Computed values

Sr3CdO4 (Pm-3m); SevenNet-0 (machine-learned potential); atomic volume 16.6 Å³ per atom
Ba2TiNbO6 (P4/mmm); PBEsol; atomic volume 13.1 Å³ per atom
Zr6FeBi2 (P-62m); PBEsol; atomic volume 21.4 Å³ per atom
MgHg2ZnO4 (Pmm2); r²SCAN+D3(BJ); atomic volume 13.0 Å³ per atom
Ca2CoPt3 (C2/m); r2SCAN; atomic volume 18.0 Å³ per atom
V6SnPb (Pm-3); SevenNet-0 (machine-learned potential); atomic volume 15.5 Å³ per atom
BaSrRu2O6 (Imm2), -0.75% uniaxial strain along [001]; PET-OMat-S (machine-learned potential); atomic volume 12.9 Å³ per atom
IrCo3Ni4Ge4 (P3m1); r2SCAN; atomic volume 12.1 Å³ per atom
BaFeSeO6 (P312); PET-OMat-S+D3(BJ) (machine-learned potential); atomic volume 14.2 Å³ per atom
ordered Ga0.5Al0.5P (C2/m); PBEsol; atomic volume 20.6 Å³ per atom
MgSc2SnO (P4/mmm); r2SCAN; atomic volume 19.4 Å³ per atom
InBi (indium bismuthide) (P4/nmm), -3.6% biaxial strain in the (100) plane; PET-OMat-S (machine-learned potential); atomic volume 30.8 Å³ per atom; vs observed: unstrained InBi (P4/nmm): volume 29.88 Å³/atom (diffraction)
Ta2W5 (R-3m); HSE06; atomic volume 16.3 Å³ per atom
Ba2HfTaO6 (P4/mmm), +2% biaxial strain in the (110) plane; BEEF-vdW; atomic volume 14.9 Å³ per atom
Mg2Zn2S3Te (Pmmm); PBEsol; atomic volume 18.5 Å³ per atom
AgAu2AsTe4 (I-42m); r2SCAN; atomic volume 30.9 Å³ per atom
C14H12Cl6Si2 (P-1); PET-OMat-S+D3(BJ) (machine-learned potential); atomic volume 13.3 Å³ per atom; vs observed: volume 13.78 Å³/atom (293 K, diffraction)
ZnCs2CdF6 (P4/mmm), at 3 GPa; LDA; atomic volume 14.9 Å³ per atom
Sc4Pd4Cu4Ga2AlIn (I-42m); r2SCAN; atomic volume 15.8 Å³ per atom
tetrataenite (FeNi), at 4 GPa; r2SCAN; atomic volume 10.9 Å³ per atom; vs observed: FeNi (P4/mmm) at ambient pressure: volume 11.49 Å³/atom (diffraction)
Co7Au2 (P-31m); r2SCAN; atomic volume 12.7 Å³ per atom
HfRh4In2Si (P4/mmm); PBEsol; atomic volume 15.4 Å³ per atom
MnBr2 (manganese(II) bromide) (C2/m); r²SCAN+D3(BJ); atomic volume 26.6 Å³ per atom
MnRhCoGe (F-43m); LDA; atomic volume 12.1 Å³ per atom
BaZn3Si (P4/nmm); SevenNet-0 (machine-learned potential) (remark: doubtful: it relaxed to a cell whose proportions differ from the given one's by over 8%); atomic volume 22.0 Å³ per atom
CrS (P63/mmc); r²SCAN+rVV10 (remark: not the ground state); atomic volume 16.5 Å³ per atom; vs observed: volume 14.81 Å³/atom (diffraction)
HfNb3O8 (R-3m); r2SCAN; atomic volume 10.4 Å³ per atom
TiPdNiGa (F-43m); AM05; atomic volume 13.5 Å³ per atom
TaMo3Se8 (P-6m2), +0.8% biaxial strain in the (0001) plane; GFN1-xTB (tight binding) (remark: doubtful: it relaxed to a cell whose proportions differ from the given one's by over 8%); atomic volume 20.1 Å³ per atom
CaSnTi2O6 (P4mm); optB88-vdW; atomic volume 12.6 Å³ per atom
NbMoRuCo3 (R3m); PBEsol; atomic volume 12.7 Å³ per atom
Y3CuSe6 (P-1), +1% uniaxial strain along [001]; HSE06; atomic volume 25.3 Å³ per atom